Computed values

compound  symmetry  case  functional  remark  result  lab value
Sr2SnO4  P42/ncm  -  mBJ  -  theoretical largest gap near E<sub>F</sub> 4.437 eV; theoretical HOMO-LUMO gap 4.437 eV  Sr2SnO4 (Cmce): optical gap 4.6 eV (roughly, at an unstated temperature, by optical absorption)
Hf3S4Te2  C2/m  -  rev-vdW-DF2  -  E<sub>form</sub> -1.46 eV atom⁻¹  -
tetragonal HfZrN<sub>2</sub>O  I4mm  -  hybrid DFT (HSE06)  -  theoretical largest gap near E<sub>F</sub> 2.838 eV; theoretical HOMO-LUMO gap 2.838 eV  -
orthorhombic copper germanate  -  Cr-for-Ge substitution, sublattice concentration 1/6  PBEsol+DMFT  not the ground state  largest long-lived d-shell local moment in the paramagnetic state 1.881 μB; largest equal-time local magnetic moment of any d shell 2.251 μB  -
orthorhombic barium copper manganese selenide (BaCuMnSe<sub>3</sub>)  Cmcm  (110) slab, 7.6 Å slab  DFT (PBEsol)  -  workfunction 4.00 eV  -
zircon (ZrSiO<sub>4</sub>)  -  Be-for-Si substitution, with 12.5% beryllium  hybrid DFT (HSE06)  -  theoretical largest gap near E<sub>F</sub> 4.736 eV; theoretical HOMO-LUMO gap 0.000 eV; net spin magnetisation per cell 2 μB; largest single-site spin moment (m<sub>max</sub>) 0.382 μB  undoped ZrSiO4 (body-centred tetragonal, I41/amd): band gap 6.5 eV (approximate)
Ga3TeSeS  Cm  2D form, layer number N = 1  HSE06+D3  -  theoretical direct band gap 2.334 eV  -
monoclinic lanthanum nickel oxide (LaNi<sub>2</sub>O<sub>4</sub>)  C2/c  Sr-for-La substitution, sublattice concentration 1/4  r²SCAN50  -  theoretical largest gap near E<sub>F</sub> 4.096 eV; theoretical HOMO-LUMO gap 4.096 eV; net spin magnetisation per cell 5 μB; largest single-site spin moment (m<sub>max</sub>) 1.279 μB  -
orthorhombic Ba<sub>2</sub>CdAsBi  Cmc2<sub>1</sub>  (110) slab, 9.1 Å slab  hybrid DFT (HSE06)  -  theoretical direct band gap 0.963 eV  -
monoclinic silicon monotelluride  C2  -  HSE06+D3(BJ)  -  theoretical energy band gap 0.77 eV  SiTe (amorphous): optical gap 1.24 eV (mobility edge to mobility edge transition, pump-probe reflectivity)
Cr2MoVO6  R3  Bi substituting for Cr (site 2 of 2), 1 in 8  hybrid DFT (HSE06)  doubtful: it relaxed to a cell whose proportions differ from the given one's by over 8%  substitution energy 5.16 eV  -
cubic lithium scandium iridium antimonide (LiScIrSb)  F-43m  (110) slab, 9.0 Å slab  r²SCAN+D3(BJ)-ATM  -  workfunction 2.56 eV  -
IrZn8  I4/mmm  (100) surface, 4.1 Å film  hybrid DFT (HSE06)  -  theoretical energy band gap 0.00 eV  -
triclinic hafnium tantalum molybdenum carbide (Hf<sub>2</sub>Ta<sub>3</sub>Mo<sub>3</sub>C<sub>8</sub>)  P1  neutral Ta on the Hf site (site 1 of 2), 32-atom supercell  DFT (r2SCAN)  -  mean radial shift ⟨Δr⟩ of the defect's first neighbours (negative if inward) -0.047 Å  -
orthorhombic calcium zinc oxide (Ca<sub>2</sub>ZnO<sub>3</sub>)  Immm  -  r²SCAN+D3(BJ)-ATM  -  theoretical direct band gap 3.748 eV  -
B2 VRu  -  Mn-for-vanadium substitution, with 12.5% manganese  DFT (PBEsol)  -  density of states within about 0.4 eV of the Fermi energy 1.312 states/eV per atom; spin polarization near E<sub>F</sub> 4.83 %; net spin magnetisation per cell 4.618 μB; largest single-site spin moment (m<sub>max</sub>) 3.409 μB  -
tetragonal gallium nitride  P4<sub>2</sub>/mnm  neutral Ga vacancy, 32-atom supercell  hybrid DFT (HSE06)  -  theoretical largest gap near E<sub>F</sub> 1.193 eV; theoretical HOMO-LUMO gap 0.727 eV; net spin magnetisation per cell 3 μB; largest single-site spin moment (m<sub>max</sub>) 0.612 μB  undoped GaN (phase not stated): band gap 3.4 eV (direct, approximate)
orthorhombic Cr-Pt compound CrPt<sub>5</sub>  Amm2  Ni-for-Cr substitution, sublattice concentration 1/6  DFT (PBEsol)  -  lattice parameter a 4.540 Å; b-axis lattice constant 8.186 Å; lattice parameter c 4.724 Å; avg. dopant–NN distance (12 neighbors) 2.745 Å; change in cell volume per atom -0.293 %  -
orthorhombic tantalum niobium molybdenum phosphide (TaNbMoP<sub>3</sub>)  Amm2  -  hybrid DFT (HSE06)  -  density of states within about 0.4 eV of the Fermi energy 0.232 states/eV per atom  -
triclinic Ga<sub>4</sub>Al<sub>4</sub>AsSb<sub>7</sub>  P1  neutral As on the Ga site (site 1 of 4), 32-atom supercell  DFT (r2SCAN)  -  mean radial shift ⟨Δr⟩ of the defect's first neighbours (negative if inward) 0.116 Å; greatest distance moved by any host atom 0.179 Å  -
VPt3  Pm-3m  Ag substituting for Pt, 1 in 24  PBEsol+DMFT  -  largest long-lived d-shell local moment in the paramagnetic state 1.464 μB; largest equal-time local magnetic moment of any d shell 2.270 μB  -
PbBi2S4  R-3m  neutral Pb-on-Bi antisite, 28-atom cell, from the pure elements  BEEF-vdW  doubtful: it includes the strain energy of another functional's geometry  E<sub>f</sub> 0.44 eV  -
monoclinic barium silver iridium fluoride (BaAg<sub>2</sub>IrF<sub>8</sub>)  P2/m  neutral Cu interstitial, 36-atom supercell  DFT (r2SCAN)  doubtful: the average over energy may be far from the value at the Fermi level itself, and can even change the other way  density of states within about 0.4 eV of the Fermi energy 0.304 states/eV per atom  -
monoclinic bismuth diselenide  C2/m  2D sheet, 3 ML  HSE06+D3  -  mean nearest-neighbour (NN) spacing 2.569 Å; thickness t measured between outermost atomic centres 12.98 Å; average layer-to-layer distance 4.883 Å  -
monoclinic AlGa<sub>4</sub>NP<sub>4</sub>  Cm  -  PET-MAD-S 1.6 (machine-learned potential)  -  E<sub>form</sub> -0.52 eV atom⁻¹  -
orthorhombic In<sub>4</sub>ClI<sub>3</sub>  Cmmm  neutral I on the Cl site, 32-site supercell, all Δμ = 0 relative to the elemental phases  vdW-DF-cx  doubtful: the cell's symmetry or starting geometry may have kept it from a lower structure  E<sub>f</sub> 0.32 eV  -
orthorhombic Ru<sub>4</sub>SeCl<sub>9</sub>Br<sub>2</sub>  Pmm2  distant dopant pair  rVV10  -  density of states within about 0.4 eV of the Fermi energy 0.701 states/eV per atom; E<sub>int</sub> of the pair (< 0 for attraction) 0.073 eV  -
Cd4HgSe2Te3  R3m  (010) surface, 4.5 Å film  HSEsol  -  theoretical direct band gap 2.522 eV  -
rhombohedral Ir-Zn compound Ir<sub>3</sub>Zn<sub>2</sub>  R-3m  (10-11) slab, 7.1 Å slab  DFT (r2SCAN)  -  density of states within about 0.2 eV of the Fermi energy 0.857 states/eV per atom  -
tetragonal V-W-Ru compound V<sub>5</sub>W<sub>4</sub>Ru  P4/mmm  (110) slab, 8.6 Å slab  DFT (r2SCAN)  -  density of states within about 0.2 eV of the Fermi energy 0.809 states/eV per atom  -
In4AlN5  Cm  (010) surface, 3.4 Å film  DFT (r2SCAN)  doubtful: the cells may differ in a second way, such as a distortion that only some of them made, so their differences needn't come from the stated change  ionization potential 5.20 eV  -
monoclinic Pt-Pd-Ni compound Pt<sub>6</sub>PdNi<sub>8</sub>  C2/m  -  HISS  doubtful: the cells may be in different spin or electronic states, so their differences needn't come from the stated change  density of states within about 0.4 eV of the Fermi energy 0.338 states/eV per atom; spin polarization near E<sub>F</sub> -25.62 %; largest single-site spin moment (m<sub>max</sub>) 1.411 μB  -